First-principles data

Task: estimate the GFN1-xTB (tight binding) result for monoclinic B3N2P (Cm) (ε_[010] = -1.2%, uniaxial).
Answer: average volume per atom 7.8 Å³/atom

Q: What does DFT (PBE) give for orthorhombic GeSnO2 (Imma)?
A: The average volume per atom is 17.2 Å³/atom.

Task: estimate the DFT (PBEsol) result for L12 Pd3Fe (Pm-3m).
Answer: average volume per atom 14.1 Å³/atom

Q: What does RPBE give for ZnO (F-43m) (-3% uniaxial strain along [111])?
A: The average volume per atom is 12.5 Å³/atom.
Experiment gives unstrained ZnO (P63mc) a volume of 11.80 Å³/atom (diffraction).

Q: What does PBE+D3(BJ) give for Cs2AgSbI6 (P4/mmm)?
A: The average volume per atom is 43.5 Å³/atom.

Q: What does DFT (r2SCAN) give for orthorhombic Ag5CuSn2 (Pmm2)?
A: The average volume per atom is 18.1 Å³/atom.

Q: What does PET-OMat-S (machine-learned potential) give for Hf2CN (Imma)?
A: The average volume per atom is 12.1 Å³/atom.

Q: What does DFT (r2SCAN) give for monoclinic TiTa2W3 (P2/m) (+2.4% equibiaxial strain in (100))?
A: The average volume per atom is 17.0 Å³/atom.

Q: What does DFT (PBEsol) give for hexagonal TlCN2 (P6_3/mmc)?
A: The average volume per atom is 16.0 Å³/atom.

Task: estimate the PBE+D3(BJ) result for cubic Mg3Ag2S4 (P-43m).
Answer: average volume per atom 22.3 Å³/atom

Task: estimate the PBEsol+D3 result for CdHg2Te3 (Cm).
Answer: average volume per atom 33.7 Å³/atom

Q: What does DFT (PBEsol) give for Pb2HfTiO6 (R3m)?
A: The average volume per atom is 13.1 Å³/atom.

Q: What does DFT (PBE) give for cubic palladium silicide (Fm-3m)?
A: The average volume per atom is 15.7 Å³/atom.
When Pd2Si (P-62m) is measured, the volume is 13.94 Å³/atom (diffraction).

Task: estimate the MACE-MPA-0 (machine-learned potential) result for monoclinic Ni3Ga2Sn2 (Cm) (ε_[100] = +2%, uniaxial).
Answer: average volume per atom 16.6 Å³/atom

Task: estimate the optB88-vdW result for monoclinic TiSbSe2Te2 (Pm) (remark: doubtful: it relaxed to a cell whose proportions differ from the given one's by over 8%).
Answer: average volume per atom 29.0 Å³/atom

Task: estimate the PET-OMat-S (machine-learned potential) result for tetragonal MgCdO2 (P4/mmm).
Answer: average volume per atom 12.0 Å³/atom